First-principles data

CuF2 (space group Pbca), -0.5% uniaxial strain along [100]; r2SCAN+rVV10; largest on-site spin moment 0.744 Bohr magnetons; strain energy 0.072 meV per atom; uniaxial tensile stress (negative in compression) -0.414 GPa [observed: CuF2 (P21/c): ordered moment 0.75 μB (for Cu, at 1.9 K, by neutron diffraction, on a powder)]
MnNiCl4 (space group Cmmm, no. 65), [001]–[010] shear strain: +2.25%; PBE; largest on-site spin moment 4.170 Bohr magnetons; strain energy 0.755 meV per atom; σ_shear 0.517 GPa
Sr2Fe2O5 (space group Cc, no. 9); r²SCAN; largest on-site spin moment 3.990 Bohr magnetons [observed: Sr2Fe2O5 (Pnma): ordered moment 4.5 μB (for Fe, 77 K)]
La2Mn2Ni (space group Cmce); PBE; largest on-site spin moment 2.890 Bohr magnetons
ordered MnS0.5Te0.5 (space group R-3m, no. 166); SCAN; largest on-site spin moment 4.041 Bohr magnetons
PdMnBO4 (space group Pnma); r²SCAN; largest on-site spin moment 3.940 Bohr magnetons
ordered Cd0.5Hg0.5MnS2 (space group P3m1, no. 156); PBEsol (remark: not the ground state); largest on-site spin moment 4.127 Bohr magnetons
NbMnCo3Cu3 (space group P-4m2, no. 115); BLYP; largest on-site spin moment 3.501 Bohr magnetons
YFe4Sn4Ge2 (space group I-42m, no. 121); PBE; largest on-site spin moment 0.750 Bohr magnetons
LiNiGa4 (space group I4/mcm, no. 140); PBE; largest on-site spin moment 0.000 Bohr magnetons
YScMn2O6 (space group P-3m1, no. 164); PBEsol (remark: not the ground state); largest on-site spin moment 3.947 Bohr magnetons
SbVAs2Cl2 (space group P-6m2, no. 187); PBE; largest on-site spin moment 0.675 Bohr magnetons